First-principles data

When Cs2LiInF6 (space group Fm-3m) is calculated with DFT-PBE, the average volume per atom is 17.4 Å^3/atom.

When Al1 As1 Ga1 Sb1 (space group Pm) is calculated with WC, the average volume per atom is 26.3 Å^3/atom.

We ran HSE06+D3(BJ) on As2 Mg4 O9 (space group P-3c1) and found that its computed min. direct gap is 4.936 eV.

When TaNbC2 (space group P-6m2) (+0.75% biaxial strain in the (10-10) plane) is calculated with AM05, the Fermi-level density of states is 0.806 states/eV per atom and the mean Fermi speed is 3.699 10⁵ m/s.

When GeCrTe3 (space group R-3) (+1% biaxial strain in the (0001) plane) is calculated with PBE+D3(BJ), the total magnetic moment per atom is 0.60 μB per atom. When unstrained GeCrTe3 (layered van der Waals honeycomb, R-3) is measured, the saturation moment per atom is 0.6 μB (single crystal, 2 K, isothermal magnetization).

When Ge1 Pb1 S1 Se1 (space group Pm) (ε_biax = +2.4% in the (001) plane) is calculated with rev-vdW-DF2, the computed min. direct gap is 0.825 eV.

When Mo1 Re1 S4 (space group P-6m2) is calculated with LAK, the average DOS within approximately ±0.2 eV of the Fermi level is 0.547 states/eV per atom.

We ran DFT-PBE on Al1 Ni1 S7 Y3 (space group P6_3) (without spin polarization) and found that its average volume per atom is 20.2 Å^3/atom.